DFT results

## Nd-Pt-Al compound NdPt2Al (R-3m, no. 166)
PBE results
formation energy: -1.10 eV per atom

## BaCo3V2O8(OH)2 (R-3m)
r2SCAN+U results
formation energy: -2.02 eV per atom

## BaCuSi2O6 (P2/m, no. 10)
r2SCAN results
density: 3.98 g/cm³
cohesive energy: 5.79 eV/atom

## Np2In5Bi (Pbam)
r2SCAN results
magnetic moment: 0.00 μB per atom

## Mn-Sn compound MnSn2 (I4/mcm, no. 140)
r2SCAN+rVV10 results
magnetic moment: 0.00 μB per atom

## Mn2VCl6 (manganese vanadium chloride) (P-31m, no. 162)
r2SCAN+U results
formation energy: -1.58 eV per atom

## LiCrTiO4 (lithium chromium titanium oxide) (Imma, no. 74)
r2SCAN results
density: 3.97 g/cm³
energy above competing phases: -8 meV/atom
cohesive energy: 5.84 eV/atom

## Ca3AsN (Pnma)
r2SCAN+rVV10 results
volume: 21.1 Å³ per atom
measured: volume 21.59 Å³/atom (diffraction)

## Cs2ZnMnO4 (cesium zinc manganese oxide) (Pc, no. 7)
r2SCAN+U results
magnetic moment: 0.38 μB per atom

## Ca-Zn-Sn compound CaZnSn (P63mc, no. 186)
PBE results
density: 5.14 g/cm³
energy above competing phases: -58 meV/atom
cohesive energy: 2.58 eV/atom
states at Fermi level: 0.127 per eV per atom

## LiMn3Pt (P212121)
r2SCAN results
largest atomic moment: 4.00 μB
magnetisation: 0.00 T
size of the spin polarisation at Fermi level: 0.0 %
lead of parallel spins over the best other order: -184.9 meV per magnetic atom

## CaAlBO4 (Pnma, no. 62)
DD-r2SCANH results
calculated band gap: 8.79 eV